Computed values

BiInSe3 (R3m) by HSE06 with spin-orbit coupling → proportion of conduction band edge spin polarization along one axis, HSE06 hybrid functional 50 %, CB-edge spin splitting Δ_c from HSE06 175 meV, E_g (HSE06+SOC) 0.49 eV, uniaxial share of the spin texture around the valence band maximum, calculated with HSE06 50 %, HSE06 spin splitting at the valence band maximum 169 meV, Rashba parameter at the conduction band minimum (HSE06) 1.95 eV Å; vs expt.: BiInSe3 (alloy, R-3m): band gap = 0.85 eV (film, optical)